DFT results

V₂TeCl₂ (P6₃/mmc); r²SCAN; E_f -1.19 eV/atom
1T-LiTiSe₂ (P3̄m1); r²SCAN+rVV10; E_f -1.43 eV/atom
Cu7Mn3O10 (C2/m); r²SCAN; E_f -1.15 eV/atom
AcGaO3 (Pm-3m); r²SCANh; average volume per atom 12.2 Å3/atom
Lu2TlPb2 (I4/mmm); r²SCAN; E_f -0.23 eV/atom
K₄CrAgAs₃ (P2₁/m); r²SCAN; ρ 3.23 g/cc; atomisation energy per atom 2.51 eV/atom
BeFe₂(TeO₃)₄ (Cc); r²SCAN+U; calculated bandgap 2.81 eV
CuH (P63mc); the RPA on formation and cohesion (on PBEsol's orbitals); random-phase-approximation (RPA) formation energy 0.14 eV/atom; RPA cohesive energy 2.64 eV/atom [experimental value: formation enthalpy = 5.1 kcal/mol (298 K)]
Mn₃(BO₃)₂ (manganese orthoborate) (C2/m); r²SCAN+U; average volume per atom 10.8 Å3/atom [experimental value: Mn3(BO3)2 (Pnnm): volume = 10.44 Å³/atom (diffraction)]
CoSiTe₃ (R3̄); r²SCAN+rVV10; E_f -0.12 eV/atom
double perovskite NaBa₂IO₆; AFQMC on the volume (with the RPA's size correction and r²SCAN's curve); B_0 (AFQMC) 95 GPa; equilibrium volume V_0 from auxiliary-field QMC 14.32 Å3/atom
Ca₄FeO₅ (Cm); r²SCAN+U; average volume per atom 13.5 Å3/atom